Relaxed structures from a DFT study of interstitial Fe in Ga2O3 (R-3c)

They can include metastable forms and reference structures, such as a clean host or a free molecule. Learned potentials proposed many of the starting structures, and made any amorphous part.

A periodic cell (FeGa32O48, charge +2, net moment 4 μB), relaxed in HSE06 with forces of up to 0.11 eV/Å left:
81
Lattice="-4.9855 -8.6352 0 -9.971 0 0 -4.9855 -2.8784 -8.9624" pbc="T T T"
Ga -9.979 -8.653 -8.683
Ga -12.473 -4.302 -8.683
Ga -7.459 -4.318 -8.683
Ga -14.955 -8.635 -8.472
O -9.168 -7.07 -7.927
O -11.509 -5.795 -7.927
O -9.232 -4.404 -7.925
O -13.959 -10.078 -7.805
O -8.99 -10.069 -7.843
O -16.702 -8.776 -7.804
O -11.692 -8.756 -7.82
O -14.205 -7.051 -7.804
O -6.509 -5.75 -7.821
O -14.192 -4.449 -7.842
O -11.708 -2.763 -7.821
O -6.727 -2.752 -7.842
Ga -12.472 -7.203 -7.014
Ga -7.468 -7.202 -7.014
Ga -9.971 -2.868 -7.014
Ga -4.985 -2.879 -7.04
Ga -9.971 -5.757 -6.808
Ga -17.455 -10.076 -6.415
Ga -12.46 -10.082 -6.415
Ga -14.952 -5.753 -6.415
O -15.711 -10.215 -5.592
O -10.737 -10.232 -5.605
O -13.213 -8.506 -5.592
O -8.234 -8.491 -5.593
O -15.943 -7.194 -5.591
O -10.891 -7.198 -5.61
O -13.202 -5.9 -5.594
O -8.262 -5.839 -5.61
O -10.758 -4.244 -5.611
O -5.715 -4.189 -5.604
O -13.459 -2.859 -5.603
O -8.475 -2.889 -5.592
Ga -9.962 -8.707 -4.798
Ga -14.956 -8.637 -4.773
Ga -12.528 -4.292 -4.797
Ga -7.421 -4.277 -4.797
Fe -9.97 -5.758 -4.48
Ga -12.519 -7.239 -4.164
Ga -7.413 -7.224 -4.164
Ga -4.984 -2.879 -4.188
Ga -9.978 -2.809 -4.163
O -6.481 -8.658 -3.358
O -11.466 -8.627 -3.369
O -14.225 -7.327 -3.357
O -9.183 -7.273 -3.35
O -11.678 -5.678 -3.351
O -6.738 -5.616 -3.368
O -9.049 -4.318 -3.352
O -3.997 -4.323 -3.37
O -11.706 -3.026 -3.368
O -6.727 -3.01 -3.37
O -9.204 -1.284 -3.357
O -4.229 -1.301 -3.369
Ga -4.988 -5.763 -2.546
Ga -7.48 -1.435 -2.546
Ga -2.485 -1.441 -2.546
Ga -9.97 -5.76 -2.153
Ga -14.956 -8.637 -1.921
Ga -9.97 -8.649 -1.948
Ga -12.473 -4.314 -1.948
Ga -7.469 -4.313 -1.948
O -5.736 -4.465 -1.158
O -3.239 -2.741 -1.158
O -5.981 -1.438 -1.156
O -13.213 -8.764 -1.12
O -8.233 -8.753 -1.141
O -5.748 -7.067 -1.119
O -13.431 -5.767 -1.14
O -8.248 -2.76 -1.141
O -10.95 -1.447 -1.119
O -10.708 -7.113 -1.036
O -8.432 -5.721 -1.034
O -10.772 -4.446 -1.035
Ga -4.985 -2.881 -0.489
Ga -12.482 -7.198 -0.279
Ga -7.468 -7.214 -0.279
Ga -9.961 -2.864 -0.279

A periodic cell (FeGa32O48, charge +3, net moment 3 μB), relaxed in HSE06:
81
Lattice="-4.9855 -8.6352 0 -9.971 0 0 -4.9855 -2.8784 -8.9624" pbc="T T T"
Ga -9.972 -8.663 -8.691
Ga -12.483 -4.308 -8.681
Ga -7.466 -4.314 -8.681
Ga -14.942 -8.638 -8.454
O -9.146 -7.083 -7.948
O -11.515 -5.808 -7.947
O -9.24 -4.401 -7.927
O -13.947 -10.076 -7.798
O -8.979 -10.076 -7.845
O -16.687 -8.81 -7.801
O -11.684 -8.76 -7.824
O -14.217 -7.046 -7.793
O -6.536 -5.749 -7.799
O -14.202 -4.455 -7.837
O -11.696 -2.796 -7.792
O -6.734 -2.753 -7.845
Ga -12.477 -7.212 -7.03
Ga -7.456 -7.24 -7.047
Ga -9.948 -2.86 -7.026
Ga -4.99 -2.883 -7.045
Ga -9.975 -5.787 -6.849
Ga -17.453 -10.091 -6.412
Ga -12.463 -10.091 -6.417
Ga -14.952 -5.752 -6.408
O -15.71 -10.254 -5.583
O -10.738 -10.245 -5.613
O -13.215 -8.509 -5.598
O -8.231 -8.481 -5.596
O -15.969 -7.191 -5.601
O -10.862 -7.193 -5.647
O -13.197 -5.908 -5.582
O -8.386 -5.804 -5.551
O -5.72 -4.194 -5.596
O -13.457 -2.867 -5.595
O -8.492 -2.897 -5.576
O -10.726 -4.389 -5.54
Ga -9.972 -8.718 -4.835
Ga -14.961 -8.642 -4.777
Ga -12.536 -4.297 -4.786
Ga -7.417 -4.265 -4.778
Fe -9.97 -5.758 -4.481
Ga -12.524 -7.252 -4.183
Ga -7.405 -7.219 -4.175
Ga -4.979 -2.874 -4.185
Ga -9.968 -2.799 -4.126
O -11.449 -8.619 -3.386
O -6.483 -8.65 -3.366
O -14.22 -7.322 -3.366
O -9.214 -7.127 -3.421
O -11.554 -5.713 -3.41
O -6.743 -5.609 -3.379
O -3.972 -4.325 -3.36
O -11.709 -3.036 -3.365
O -6.725 -3.007 -3.363
O -4.23 -1.262 -3.379
O -9.078 -4.323 -3.314
O -9.202 -1.271 -3.348
Ga -4.988 -5.764 -2.553
Ga -7.478 -1.426 -2.545
Ga -2.487 -1.426 -2.549
Ga -9.966 -5.729 -2.112
Ga -9.993 -8.656 -1.935
Ga -14.951 -8.633 -1.916
Ga -12.485 -4.276 -1.914
Ga -7.463 -4.305 -1.931
O -8.245 -8.72 -1.17
O -13.404 -5.768 -1.162
O -5.723 -4.47 -1.168
O -3.253 -2.707 -1.161
O -5.993 -1.44 -1.163
O -13.206 -8.763 -1.117
O -5.738 -7.062 -1.125
O -8.256 -2.756 -1.137
O -10.961 -1.44 -1.117
O -10.7 -7.115 -1.034
O -8.426 -5.708 -1.014
O -10.794 -4.434 -1.013
Ga -4.999 -2.878 -0.507
Ga -12.474 -7.202 -0.28
Ga -7.458 -7.208 -0.281
Ga -9.969 -2.853 -0.271

A periodic cell (FeGa32O48, charge +3, net moment 5 μB), relaxed in HSE06 with forces of up to 0.22 eV/Å left:
81
Lattice="-4.9855 -8.6352 0 -9.971 0 0 -4.9855 -2.8784 -8.9624" pbc="T T T"
Ga -9.97 -8.659 -8.693
Ga -12.482 -4.307 -8.693
Ga -7.459 -4.307 -8.693
Ga -14.953 -8.635 -8.428
O -9.146 -7.075 -7.965
O -11.523 -5.812 -7.965
O -9.24 -4.382 -7.963
O -13.947 -10.072 -7.783
O -8.985 -10.068 -7.838
O -16.701 -8.79 -7.783
O -11.674 -8.75 -7.807
O -14.215 -7.043 -7.782
O -6.523 -5.737 -7.808
O -14.194 -4.453 -7.838
O -11.712 -2.782 -7.807
O -6.731 -2.749 -7.837
Ga -12.475 -7.203 -7.027
Ga -7.464 -7.206 -7.029
Ga -9.97 -2.863 -7.027
Ga -4.985 -2.879 -7.044
Ga -9.968 -5.757 -6.899
Ga -17.458 -10.069 -6.411
Ga -12.464 -10.088 -6.412
Ga -14.944 -5.753 -6.411
O -15.708 -10.235 -5.591
O -10.744 -10.24 -5.603
O -13.198 -8.493 -5.591
O -8.24 -8.468 -5.573
O -15.962 -7.186 -5.591
O -10.82 -7.138 -5.62
O -13.18 -5.905 -5.573
O -8.35 -5.806 -5.621
O -10.74 -4.336 -5.62
O -5.704 -4.192 -5.602
O -8.491 -2.905 -5.571
O -13.462 -2.848 -5.601
Ga -9.976 -8.722 -4.812
Ga -14.956 -8.637 -4.777
Ga -12.534 -4.273 -4.81
Ga -7.401 -4.28 -4.811
Fe -9.97 -5.758 -4.481
Ga -12.539 -7.236 -4.151
Ga -7.407 -7.243 -4.152
Ga -4.984 -2.88 -4.184
Ga -9.965 -2.794 -4.149
O -6.478 -8.668 -3.36
O -11.449 -8.612 -3.391
O -14.236 -7.325 -3.359
O -6.76 -5.611 -3.389
O -3.979 -4.33 -3.37
O -11.701 -3.048 -3.389
O -6.742 -3.023 -3.371
O -9.196 -1.277 -3.358
O -4.232 -1.282 -3.37
O -9.2 -7.18 -3.341
O -11.59 -5.71 -3.341
O -9.121 -4.379 -3.341
Ga -4.996 -5.763 -2.55
Ga -2.482 -1.447 -2.55
Ga -7.476 -1.429 -2.55
Ga -9.972 -5.76 -2.062
Ga -9.971 -8.653 -1.934
Ga -14.956 -8.637 -1.917
Ga -12.477 -4.31 -1.933
Ga -7.466 -4.313 -1.935
O -8.229 -8.734 -1.155
O -13.417 -5.779 -1.153
O -5.725 -4.473 -1.179
O -8.266 -2.766 -1.155
O -3.239 -2.726 -1.178
O -5.993 -1.444 -1.178
O -13.21 -8.768 -1.124
O -5.747 -7.063 -1.123
O -10.955 -1.448 -1.123
O -10.701 -7.134 -0.999
O -8.418 -5.704 -0.996
O -10.794 -4.442 -0.997
Ga -4.987 -2.882 -0.534
Ga -12.482 -7.209 -0.268
Ga -7.458 -7.209 -0.269
Ga -9.971 -2.858 -0.268

A periodic cell (FeGa32O48, charge +5, net moment 3 μB), relaxed in DD-RSH-CAM:
81
Lattice="-4.9855 -8.6352 0 -9.971 0 0 -4.9855 -2.8784 -8.9624" pbc="T T T"
Ga -14.961 -5.747 -8.848
Ga -14.951 -8.625 -8.719
Ga -9.979 -8.629 -8.671
Ga -12.476 -4.299 -8.717
Ga -7.491 -4.324 -8.718
O -13.949 -10.053 -7.958
O -9.228 -4.477 -7.957
O -11.743 -2.718 -7.956
O -9.008 -10.096 -7.895
O -16.673 -8.752 -7.888
O -11.732 -8.734 -7.893
O -9.194 -7.054 -7.896
O -11.508 -5.731 -7.888
O -6.742 -2.767 -7.885
O -14.226 -7.108 -7.784
O -6.538 -5.709 -7.786
O -14.152 -4.428 -7.786
Ga -9.976 -2.871 -7.478
Ga -12.454 -7.168 -7.028
Ga -7.475 -7.216 -7.029
Ga -5.021 -2.869 -7.028
Ga -17.552 -10.075 -6.533
Ga -12.429 -9.984 -6.533
Ga -9.926 -5.829 -6.534
Ga -14.966 -5.753 -6.236
O -15.642 -10.161 -5.797
O -10.808 -4.133 -5.797
O -8.475 -2.959 -5.796
O -10.752 -10.207 -5.648
O -13.233 -8.525 -5.608
O -8.228 -8.512 -5.65
O -15.964 -7.192 -5.577
O -10.957 -7.171 -5.648
O -13.219 -5.899 -5.579
O -8.258 -5.868 -5.61
O -5.741 -4.169 -5.578
O -13.431 -2.865 -5.608
Ga -14.937 -8.561 -4.764
Ga -9.979 -8.63 -4.85
Ga -7.441 -4.369 -4.767
Ga -12.545 -4.324 -4.768
Fe -9.978 -2.873 -4.717
Ga -12.447 -7.18 -4.213
Ga -7.489 -7.216 -4.213
Ga -5.014 -2.856 -4.214
O -9.201 -4.214 -3.518
O -11.526 -2.873 -3.519
O -9.206 -1.529 -3.516
O -6.456 -8.65 -3.379
O -11.472 -8.607 -3.415
O -14.197 -7.35 -3.368
O -9.211 -7.343 -3.414
O -11.724 -5.567 -3.38
O -6.763 -5.613 -3.369
O -3.989 -4.286 -3.37
O -6.772 -3.033 -3.379
O -4.266 -1.297 -3.414
Ga -9.989 -5.834 -2.618
Ga -4.994 -5.751 -2.567
Ga -7.409 -1.4 -2.619
Ga -2.567 -1.383 -2.617
Ga -9.979 -2.873 -2.302
Ga -9.979 -8.629 -2.02
Ga -14.983 -8.524 -1.912
Ga -12.554 -4.383 -1.913
Ga -7.385 -4.348 -1.913
O -13.238 -8.818 -1.217
O -8.219 -8.778 -1.175
O -10.732 -7.034 -1.176
O -8.511 -5.711 -1.215
O -10.746 -4.271 -1.206
O -8.389 -2.841 -1.205
O -3.2 -2.725 -1.216
O -10.803 -1.51 -1.204
O -6.001 -1.445 -1.174
O -5.78 -7.021 -1.143
O -13.475 -5.798 -1.143
O -5.698 -4.439 -1.145
Ga -12.478 -7.215 -0.376
Ga -7.505 -7.172 -0.376
Ga -4.968 -2.867 -0.377

A periodic cell (FeGa32O48, charge +4, net moment 4 μB), relaxed in DD-RSH-CAM:
81
Lattice="-4.9855 -8.6352 0 -9.971 0 0 -4.9855 -2.8784 -8.9624" pbc="T T T"
Ga -9.981 -8.659 -8.681
Ga -12.496 -4.308 -8.681
Ga -7.471 -4.305 -8.68
Ga -14.967 -8.634 -8.442
O -9.16 -7.073 -7.938
O -11.533 -5.811 -7.938
O -9.253 -4.384 -7.935
O -8.986 -10.074 -7.844
O -13.942 -10.048 -7.796
O -16.704 -8.816 -7.794
O -11.682 -8.721 -7.788
O -14.256 -7.04 -7.794
O -6.562 -5.747 -7.789
O -14.217 -4.46 -7.843
O -11.701 -2.8 -7.79
O -6.743 -2.735 -7.842
Ga -7.468 -7.253 -7.052
Ga -9.944 -2.829 -7.052
Ga -12.534 -7.187 -7.05
Ga -4.997 -2.879 -7.042
Ga -9.982 -5.757 -6.875
Ga -17.467 -10.093 -6.415
Ga -12.458 -10.073 -6.415
Ga -14.979 -5.745 -6.415
O -15.717 -10.248 -5.594
O -10.741 -10.228 -5.598
O -13.201 -8.484 -5.594
O -8.235 -8.473 -5.582
O -15.988 -7.183 -5.593
O -13.206 -5.917 -5.582
O -5.734 -4.185 -5.597
O -13.472 -2.867 -5.596
O -8.507 -2.887 -5.58
O -10.747 -7.077 -5.529
O -8.458 -5.761 -5.528
O -10.743 -4.44 -5.528
Ga -9.957 -8.726 -4.79
Ga -14.968 -8.637 -4.766
Ga -12.565 -4.298 -4.788
Ga -7.425 -4.251 -4.789
Fe -9.983 -5.758 -4.478
Ga -12.54 -7.265 -4.168
Ga -7.4 -7.219 -4.168
Ga -4.997 -2.879 -4.19
Ga -10.008 -2.79 -4.167
O -11.458 -8.629 -3.376
O -6.493 -8.65 -3.36
O -14.231 -7.332 -3.36
O -9.222 -7.077 -3.429
O -11.507 -5.755 -3.428
O -6.759 -5.599 -3.374
O -9.218 -4.439 -3.428
O -3.977 -4.333 -3.363
O -11.73 -3.043 -3.374
O -6.764 -3.032 -3.362
O -9.224 -1.289 -3.359
O -4.248 -1.268 -3.362
Ga -4.986 -5.771 -2.542
Ga -7.507 -1.443 -2.542
Ga -2.498 -1.424 -2.541
Ga -9.983 -5.76 -2.081
Ga -10.021 -8.687 -1.905
Ga -14.968 -8.638 -1.914
Ga -12.497 -4.263 -1.905
Ga -7.431 -4.33 -1.907
O -8.264 -8.717 -1.167
O -13.403 -5.769 -1.167
O -5.709 -4.476 -1.162
O -8.283 -2.796 -1.169
O -3.261 -2.7 -1.162
O -6.023 -1.468 -1.161
O -13.222 -8.781 -1.114
O -5.748 -7.056 -1.114
O -10.979 -1.443 -1.113
O -10.712 -7.133 -1.021
O -8.431 -5.705 -1.018
O -10.805 -4.444 -1.018
Ga -4.998 -2.882 -0.514
Ga -12.494 -7.211 -0.276
Ga -7.469 -7.208 -0.276
Ga -9.984 -2.857 -0.276

A periodic cell (FeGa32O48, charge +3, net moment 1 μB), relaxed in DD-RSH-CAM:
81
Lattice="-4.9855 -8.6352 0 -9.971 0 0 -4.9855 -2.8784 -8.9624" pbc="T T T"
Ga -9.972 -8.655 -8.688
Ga -12.479 -4.307 -8.688
Ga -7.46 -4.31 -8.688
Ga -14.955 -8.635 -8.461
O -9.159 -7.072 -7.936
O -11.516 -5.804 -7.936
O -9.236 -4.393 -7.935
O -13.943 -10.06 -7.797
O -8.98 -10.072 -7.846
O -16.694 -8.799 -7.798
O -11.677 -8.732 -7.799
O -14.228 -7.046 -7.797
O -6.537 -5.748 -7.802
O -14.201 -4.455 -7.846
O -11.695 -2.787 -7.802
O -6.729 -2.741 -7.845
Ga -12.5 -7.189 -7.029
Ga -7.465 -7.233 -7.031
Ga -4.984 -2.879 -7.041
Ga -9.946 -2.85 -7.029
Ga -9.97 -5.756 -6.85
Ga -17.454 -10.086 -6.419
Ga -12.452 -10.077 -6.417
Ga -14.961 -5.749 -6.418
O -15.707 -10.24 -5.592
O -10.729 -10.223 -5.603
O -13.193 -8.489 -5.592
O -8.226 -8.482 -5.589
O -15.967 -7.185 -5.591
O -10.791 -7.101 -5.554
O -13.199 -5.908 -5.588
O -8.393 -5.803 -5.558
O -10.728 -4.373 -5.56
O -5.725 -4.187 -5.602
O -13.457 -2.867 -5.602
O -8.484 -2.887 -5.586
Ga -9.954 -8.703 -4.795
Ga -14.955 -8.637 -4.766
Ga -12.529 -4.299 -4.795
Ga -7.427 -4.274 -4.794
Fe -9.97 -5.758 -4.481
Ga -12.513 -7.242 -4.167
Ga -7.412 -7.218 -4.167
Ga -4.986 -2.879 -4.196
Ga -9.987 -2.814 -4.167
O -11.456 -8.629 -3.375
O -6.483 -8.649 -3.36
O -14.216 -7.329 -3.359
O -9.213 -7.143 -3.402
O -11.548 -5.714 -3.403
O -6.741 -5.608 -3.373
O -9.149 -4.415 -3.407
O -3.973 -4.331 -3.371
O -11.714 -3.034 -3.373
O -6.748 -3.028 -3.37
O -9.211 -1.293 -3.359
O -4.233 -1.277 -3.369
Ga -4.979 -5.767 -2.543
Ga -7.489 -1.44 -2.545
Ga -2.486 -1.431 -2.543
Ga -9.97 -5.76 -2.112
Ga -9.995 -8.667 -1.932
Ga -14.956 -8.637 -1.921
Ga -12.476 -4.284 -1.931
Ga -7.44 -4.327 -1.932
O -8.245 -8.729 -1.159
O -13.403 -5.768 -1.16
O -5.712 -4.47 -1.165
O -8.263 -2.784 -1.162
O -3.246 -2.717 -1.164
O -5.997 -1.456 -1.164
O -13.211 -8.775 -1.117
O -5.74 -7.061 -1.116
O -10.96 -1.444 -1.116
O -10.705 -7.123 -1.027
O -8.425 -5.713 -1.025
O -10.782 -4.444 -1.026
Ga -4.986 -2.882 -0.5
Ga -12.481 -7.206 -0.274
Ga -7.462 -7.209 -0.273
Ga -9.968 -2.861 -0.273

A periodic cell (FeGa32O48, charge +1, net moment 3 μB), relaxed in DD-RSH-CAM with forces of up to 0.11 eV/Å left:
81
Lattice="-4.9855 -8.6352 0 -9.971 0 0 -4.9855 -2.8784 -8.9624" pbc="T T T"
Ga -9.975 -8.648 -8.68
Ga -12.471 -4.306 -8.682
Ga -7.462 -4.317 -8.683
Ga -14.954 -8.632 -8.522
O -9.185 -7.061 -7.9
O -11.498 -5.784 -7.903
O -9.226 -4.415 -7.901
O -13.965 -10.076 -7.817
O -8.991 -10.071 -7.843
O -16.698 -8.769 -7.817
O -11.7 -8.765 -7.835
O -14.2 -7.055 -7.814
O -6.495 -5.754 -7.84
O -14.194 -4.447 -7.844
O -11.712 -2.748 -7.838
O -6.724 -2.75 -7.842
Ga -12.465 -7.209 -7.003
Ga -7.464 -7.196 -7.005
Ga -9.979 -2.864 -7.006
Ga -4.984 -2.88 -7.026
Ga -9.972 -5.743 -6.743
Ga -17.455 -10.074 -6.422
Ga -12.461 -10.08 -6.421
Ga -14.95 -5.755 -6.422
O -15.712 -10.194 -5.599
O -10.733 -10.232 -5.605
O -13.227 -8.513 -5.596
O -8.233 -8.501 -5.603
O -10.954 -7.25 -5.604
O -15.926 -7.201 -5.597
O -13.21 -5.897 -5.603
O -8.185 -5.874 -5.612
O -5.72 -4.189 -5.605
O -10.772 -4.15 -5.614
O -13.459 -2.862 -5.605
O -8.465 -2.881 -5.605
Ga -9.964 -8.695 -4.782
Ga -14.956 -8.635 -4.769
Ga -12.514 -4.299 -4.788
Ga -7.436 -4.286 -4.787
Fe -9.97 -5.758 -4.483
Ga -12.504 -7.23 -4.175
Ga -7.426 -7.217 -4.173
Ga -4.985 -2.882 -4.192
Ga -9.977 -2.821 -4.179
O -6.481 -8.654 -3.356
O -11.475 -8.636 -3.356
O -14.22 -7.328 -3.356
O -6.731 -5.619 -3.357
O -8.988 -4.267 -3.357
O -4.014 -4.315 -3.364
O -11.708 -3.015 -3.358
O -6.714 -3.004 -3.365
O -9.207 -1.285 -3.356
O -4.229 -1.322 -3.363
O -9.169 -7.365 -3.347
O -11.754 -5.643 -3.348
Ga -4.99 -5.762 -2.54
Ga -7.479 -1.436 -2.54
Ga -2.485 -1.442 -2.539
Ga -9.968 -5.773 -2.22
Ga -9.962 -8.652 -1.956
Ga -12.476 -4.32 -1.956
Ga -7.475 -4.308 -1.958
Ga -14.957 -8.636 -1.935
O -13.217 -8.766 -1.119
O -8.228 -8.768 -1.124
O -10.714 -7.101 -1.06
O -5.746 -7.069 -1.117
O -13.445 -5.763 -1.121
O -8.443 -5.733 -1.059
O -10.754 -4.455 -1.062
O -5.74 -4.462 -1.147
O -8.24 -2.751 -1.126
O -3.242 -2.747 -1.144
O -10.949 -1.445 -1.118
O -5.975 -1.44 -1.144
Ga -4.987 -2.884 -0.44
Ga -12.478 -7.199 -0.279
Ga -7.47 -7.211 -0.279
Ga -9.965 -2.869 -0.281

A periodic cell (FeGa32O48, net moment 4 μB), relaxed in DD-RSH-CAM with forces of up to 0.10 eV/Å left:
81
Lattice="-4.9855 -8.6352 0 -9.971 0 0 -4.9855 -2.8784 -8.9624" pbc="T T T"
Ga -9.979 -8.651 -8.683
Ga -12.47 -4.305 -8.681
Ga -7.46 -4.318 -8.682
Ga -14.953 -8.633 -8.516
O -9.184 -7.067 -7.903
O -11.493 -5.782 -7.904
O -9.225 -4.417 -7.901
O -13.967 -10.082 -7.817
O -8.994 -10.073 -7.846
O -16.699 -8.768 -7.814
O -11.704 -8.763 -7.839
O -14.197 -7.054 -7.812
O -6.495 -5.757 -7.843
O -14.192 -4.445 -7.841
O -6.724 -2.752 -7.843
O -11.709 -2.75 -7.838
Ga -12.464 -7.206 -6.998
Ga -7.463 -7.195 -7
Ga -9.978 -2.868 -6.999
Ga -4.985 -2.88 -7.024
Ga -9.958 -5.755 -6.745
Ga -17.453 -10.078 -6.42
Ga -12.459 -10.08 -6.421
Ga -14.952 -5.754 -6.419
O -15.712 -10.195 -5.599
O -10.731 -10.225 -5.606
O -13.23 -8.518 -5.597
O -8.233 -8.509 -5.607
O -10.959 -7.254 -5.611
O -15.92 -7.205 -5.596
O -13.216 -5.891 -5.603
O -8.174 -5.866 -5.621
O -10.78 -4.161 -5.611
O -5.722 -4.187 -5.608
O -13.458 -2.863 -5.602
O -8.461 -2.879 -5.604
Ga -9.961 -8.69 -4.781
Ga -14.953 -8.639 -4.766
Ga -12.517 -4.296 -4.776
Ga -7.436 -4.284 -4.784
Fe -9.97 -5.758 -4.478
Ga -12.505 -7.232 -4.177
Ga -7.423 -7.221 -4.186
Ga -4.988 -2.877 -4.195
Ga -9.979 -2.826 -4.181
O -6.482 -8.654 -3.359
O -11.479 -8.637 -3.358
O -9.16 -7.358 -3.351
O -14.219 -7.329 -3.353
O -6.724 -5.625 -3.359
O -8.979 -4.26 -3.351
O -4.021 -4.312 -3.366
O -11.707 -3.008 -3.355
O -6.71 -2.998 -3.364
O -9.209 -1.291 -3.356
O -4.229 -1.322 -3.363
O -11.769 -5.65 -3.34
Ga -4.989 -5.762 -2.542
Ga -7.481 -1.436 -2.54
Ga -2.487 -1.439 -2.541
Ga -9.983 -5.762 -2.215
Ga -9.962 -8.648 -1.963
Ga -12.478 -4.321 -1.961
Ga -7.476 -4.31 -1.963
Ga -14.955 -8.637 -1.937
O -13.216 -8.764 -1.119
O -8.231 -8.767 -1.124
O -10.715 -7.1 -1.06
O -5.749 -7.072 -1.12
O -13.446 -5.759 -1.119
O -8.447 -5.734 -1.058
O -5.744 -4.462 -1.149
O -10.756 -4.449 -1.058
O -8.236 -2.753 -1.122
O -3.241 -2.749 -1.147
O -10.947 -1.443 -1.116
O -5.974 -1.435 -1.145
Ga -4.988 -2.883 -0.445
Ga -12.48 -7.199 -0.279
Ga -7.47 -7.211 -0.28
Ga -9.961 -2.865 -0.278

A periodic cell (FeGa32O48, charge +6), relaxed in DD-RSH-CAM with forces of up to 0.16 eV/Å left:
81
Lattice="-4.9855 -8.6352 0 -9.971 0 0 -4.9855 -2.8784 -8.9624" pbc="T T T"
Ga -14.966 -5.742 -8.862
Ga -14.949 -8.642 -8.72
Ga -9.977 -8.619 -8.68
Ga -12.464 -4.295 -8.723
Ga -7.505 -4.319 -8.721
O -11.731 -2.715 -7.953
O -13.945 -10.062 -7.946
O -8.995 -10.081 -7.89
O -16.684 -8.733 -7.919
O -11.725 -8.745 -7.885
O -9.204 -7.045 -7.888
O -11.515 -5.743 -7.908
O -9.237 -4.457 -7.944
O -6.722 -2.761 -7.908
O -14.23 -7.109 -7.783
O -6.539 -5.694 -7.778
O -14.147 -4.423 -7.783
Ga -9.98 -2.859 -7.349
Ga -7.485 -7.21 -7.057
Ga -12.453 -7.173 -7.046
Ga -5.01 -2.853 -7.049
Ga -17.465 -10.081 -6.535
Ga -12.467 -10.041 -6.523
Ga -9.968 -5.771 -6.531
Ga -14.972 -5.758 -6.237
O -15.654 -10.201 -5.759
O -8.23 -8.521 -5.653
O -10.959 -7.174 -5.656
O -10.762 -4.126 -5.729
O -8.502 -2.927 -5.722
O -10.758 -10.224 -5.642
O -13.233 -8.528 -5.614
O -15.983 -7.203 -5.592
O -13.215 -5.902 -5.585
O -8.272 -5.872 -5.617
O -5.751 -4.163 -5.577
O -13.428 -2.859 -5.614
Ga -14.976 -8.626 -4.804
Ga -9.981 -8.635 -4.844
Ga -12.48 -4.321 -4.778
Ga -7.487 -4.315 -4.771
Fe -9.977 -2.877 -4.705
Ga -12.473 -7.182 -4.203
Ga -7.466 -7.207 -4.2
Ga -5.011 -2.878 -4.189
O -9.193 -4.207 -3.512
O -11.509 -2.879 -3.53
O -9.225 -1.544 -3.537
O -11.476 -8.609 -3.428
O -6.463 -8.65 -3.38
O -14.217 -7.359 -3.383
O -9.204 -7.338 -3.432
O -11.717 -5.581 -3.378
O -6.764 -5.597 -3.377
O -3.969 -4.291 -3.378
O -6.769 -3.027 -3.374
O -4.262 -1.301 -3.422
Ga -9.976 -5.825 -2.625
Ga -4.992 -5.747 -2.574
Ga -7.425 -1.397 -2.623
Ga -2.558 -1.399 -2.626
Ga -9.977 -2.88 -2.322
Ga -9.979 -8.635 -2.002
Ga -14.99 -8.526 -1.92
Ga -12.551 -4.381 -1.91
Ga -7.384 -4.342 -1.906
O -13.238 -8.813 -1.222
O -8.216 -8.775 -1.185
O -10.726 -7.038 -1.184
O -8.507 -5.717 -1.213
O -5.691 -4.44 -1.152
O -10.745 -4.271 -1.208
O -8.389 -2.834 -1.206
O -3.203 -2.721 -1.214
O -10.803 -1.515 -1.213
O -6.007 -1.446 -1.183
O -5.779 -7.018 -1.148
O -13.473 -5.8 -1.148
Ga -12.468 -7.212 -0.379
Ga -7.503 -7.175 -0.375
Ga -4.974 -2.861 -0.374

A periodic cell (FeGa32O48, charge +6, net moment 4 μB), relaxed in DD-RSH-CAM with forces of up to 0.21 eV/Å left:
81
Lattice="-4.9855 -8.6352 0 -9.971 0 0 -4.9855 -2.8784 -8.9624" pbc="T T T"
Ga -14.95 -8.524 -8.775
Ga -14.965 -5.646 -8.823
Ga -9.964 -8.608 -8.691
Ga -12.473 -4.285 -8.728
Ga -7.544 -4.295 -8.702
O -13.905 -9.945 -8.002
O -16.69 -8.679 -7.977
O -11.766 -2.704 -7.965
O -8.992 -10.07 -7.893
O -11.7 -8.693 -7.914
O -9.184 -7.007 -7.911
O -11.495 -5.704 -7.886
O -6.766 -2.721 -7.934
O -14.223 -7.037 -7.786
O -6.538 -5.633 -7.759
O -9.243 -4.337 -7.82
O -14.124 -4.348 -7.722
Ga -9.999 -2.679 -7.596
Ga -5.083 -2.809 -7.114
Ga -7.456 -7.153 -7.047
Ga -12.457 -7.144 -7.04
Ga -17.428 -9.934 -6.64
Ga -12.37 -9.931 -6.587
Ga -9.926 -5.882 -6.524
Ga -14.959 -5.736 -6.215
O -15.643 -10.169 -5.9
O -10.698 -10.248 -5.676
O -8.215 -8.504 -5.679
O -10.959 -7.223 -5.652
O -8.304 -2.918 -5.717
O -13.225 -8.549 -5.622
O -15.972 -7.184 -5.607
O -13.227 -5.927 -5.561
O -8.261 -5.877 -5.607
O -10.856 -4.387 -5.612
O -13.199 -2.891 -5.628
O -5.711 -4.151 -5.542
Ga -9.949 -8.665 -4.871
Ga -14.963 -8.593 -4.859
Ga -7.435 -4.434 -4.723
Fe -10.071 -2.816 -4.698
Ga -12.557 -4.468 -4.594
Ga -12.453 -7.273 -4.221
Ga -7.478 -7.257 -4.222
Ga -5.135 -2.9 -4.139
O -9.225 -4.27 -3.502
O -9.213 -1.53 -3.461
O -4.239 -1.379 -3.49
O -11.458 -8.675 -3.425
O -6.465 -8.701 -3.421
O -14.21 -7.385 -3.402
O -9.205 -7.399 -3.429
O -6.76 -5.649 -3.367
O -11.607 -2.943 -3.411
O -11.745 -5.659 -3.324
O -4.023 -4.285 -3.344
O -6.832 -3.057 -3.345
Ga -9.974 -5.874 -2.656
Ga -4.997 -5.796 -2.565
Ga -7.454 -1.403 -2.594
Ga -2.576 -1.414 -2.613
Ga -9.971 -2.927 -2.288
Ga -14.986 -8.568 -1.982
Ga -9.994 -8.641 -2.037
Ga -7.393 -4.35 -1.887
Ga -12.554 -4.34 -1.831
O -13.241 -8.812 -1.215
O -8.238 -8.785 -1.199
O -10.721 -7.057 -1.18
O -5.769 -7.048 -1.176
O -13.495 -5.784 -1.156
O -8.517 -5.709 -1.24
O -10.752 -4.272 -1.154
O -8.39 -2.83 -1.168
O -10.8 -1.522 -1.193
O -5.994 -1.447 -1.171
O -5.705 -4.442 -1.142
O -3.245 -2.702 -1.142
Ga -12.486 -7.201 -0.44
Ga -7.498 -7.164 -0.438
Ga -5.011 -2.866 -0.349
